Simulation summary

Formula; Symmetry; Theory; Mean atomic volume [Å^3/atom]; measured
Mg₂PbPt; P6₃/mmc; PET-OMat-S (machine-learned potential); 21.0; -
Mo₃Si; Fm-3m; MS2; 14.6; Mo3Si (Pm-3n): volume 14.64 Å³/atom (diffraction)